Calculated properties

Calculations on a sheet of SnPtSe4 (+2.4% uniaxial strain in its plane, at right angles to a shortest lattice vector) with PBE yield an electron affinity of 4.63 eV.

Calculations on Mg3ZnO4 in P3m1 with MACE-MPA-0 (machine-learned potential) yield a shear modulus (Hill average) of 47.73 GPa, a Young's modulus (Hill average) of 126.7 GPa, an elastic constant C11 of 195.5 GPa, an elastic constant C12 of 103.5 GPa, an elastic constant C13 of 75.43 GPa and an elastic constant C33 of 200.0 GPa.

With MACE-MPA-0+D3(BJ) (machine-learned potential), we obtain for ordered W₀.₅Mo₀.₅SeTe in No. 187 (ε_biax = -0.5% in the (0001) plane) an energy relative to the unstrained cell of 0.531 meV/atom and a mean in-plane stress, positive in tension of -0.755 GPa.

With PBEsol, we obtain for tantalum vanadium oxide (TaVO₅) in No. 65 a volume of 17.1 Å³ per atom. Experiment gives TaVO5 (Pnma) a volume of 16.19 Å³/atom (diffraction).

Calculations on Hf₆NbC₄N₃ in No. 160 (ε_biax = -2% in the (112̄0) plane) with r²SCAN yield a density of states within about 0.4 eV of the Fermi level of 0.194 states/eV per atom, an energy relative to the unstrained cell of 17.50 meV/atom and a mean in-plane stress, positive in tension of -12.11 GPa.

Calculations on silver sodium chloride (AgNa₄Cl₅) in No. 71 ((001)-plane biaxial strain: -4.5%, cell clamped out of plane) with PBEsol yield a mean distance to the nearest neighbour of 2.656 Å, a shortest distance from Cl to its first shell of neighbours of 2.656 Å and a longest distance from Cl to its first shell of neighbours of 2.727 Å.

Calculations on WMoO6 in Imma (+1% biaxial strain in the (100) plane) with PBE0@PBE yield a theoretical band gap of 2.37 eV.

Calculations on ordered GaSb₀.₂₅P₀.₇₅ in No. 215 with PBEsol yield a density of 4.661 g/cm³, a mean distance to the nearest neighbour of 2.408 Å, a lattice constant a of 5.602 Å and a mean distance from the Ga site to its 4 nearest neighbours of 2.428 Å.

Calculations on ordered Ge₀.₅Si₀.₅O₂ in No. 82 with HSE06@PBE yield a theoretical band gap of 6.70 eV.

With PBE+D3, we obtain for lithium calcium gallium arsenide (LiCaGaAs₂) in No. 156 a volume of 21.1 Å³ per atom.

Calculations on a free-standing 2D crystal of MoSeTe (uniaxial strain εyy = +2.4%, y in-plane and ⊥ shortest lattice vector) with HSE06@PBE yield a theoretical band gap of 1.50 eV.

Calculations on ordered InOBr₀.₅I₀.₅ in No. 99 with B3LYP yield a theoretical smallest direct gap of 1.629 eV.

With PBEsol, we obtain for Ni4Cu5Sn3 in P3m1 a formation energy of -0.11 eV per atom.

Calculations on beta-CuCl with GFN1-xTB (tight binding) yield a volume of 20.9 Å³ per atom. In experiments on CuCl (P63mc), the volume is 21.25 Å³/atom (diffraction).

With r²SCAN, we obtain for bcc Cr a bulk modulus of 285 GPa. Experimentally, it has a bulk modulus of 162 GPa (bcc, single crystal, 300 K, adiabatic).

Calculations on Zr4Co7Ge6 in Im-3m (-0.5% uniaxial strain along [110]) with PET-OMAD-S (machine-learned potential) yield a volume of 13.8 Å³ per atom.